Computed values

* 2H delafossite silver aluminate: OFR2 volume 11.0 Å³ per atom; vs observed: volume 11.09 Å³/atom (diffraction)
* Ti6SeO5 (P-62m): DFT-r2SCAN volume 10.9 Å³ per atom